Simulation summary

crystal	space group	case	theory	remark	ΔHf [eV atom⁻¹]	measured
GeSn11	P31m	-	HSE	doubtful: it includes the strain energy of another functional's geometry	0.03	-
TlCs2As	Amm2	-	rSCAN	doubtful: it includes the strain energy of another functional's geometry	-0.39	-
δ′-Ti2N	-	-	GGA-PBEsol	-	-1.47	Ti2N (P42/mnm): formation enthalpy -397.4 kJ/mol, or -1.373 eV/atom (handbook value quoted as experimental)
AlGa5N3P3	Cm	-	optPBE-vdW	doubtful: it includes the strain energy of another functional's geometry	-0.40	-
antiperovskite Na3SeH	-	-	r²SCAN	-	-0.86	-
Pd2SeS3	P21	-	HSE	doubtful: it includes the strain energy of another functional's geometry	-0.39	-
Fr2AsOF5	I4mm	-	r²SCAN+D4	-	-2.55	-
AlCrLu2O6	P4/mmm	-	r²SCAN+rVV10	not the ground state	-3.16	-
Ga2GeO	I-42d	-	r²SCAN	-	-0.63	-
RhCrV2Ta2	Cm	-	r²SCAN	-	-0.14	-
Mg2TeCl2	P-3m1	-	rev-vdW-DF2	-	-1.50	-
Al8Ta	I4/mmm	-	SevenNet-0 (machine-learned potential)	-	-0.15	-
NbAl8	I4/mmm	-	HSE	-	-0.08	-
WSSe	P3m1	P3m1 ordered phase, 13% dissimilar pairs	r²SCAN+D3(BJ)	-	-0.78	-
CdNi2Al	P4/mmm	-	RPA@r²SCAN	-	-0.34	-
TcCsI6	R-3m	-	PET-MAD-S 1.6 (machine-learned potential)	-	-0.58	-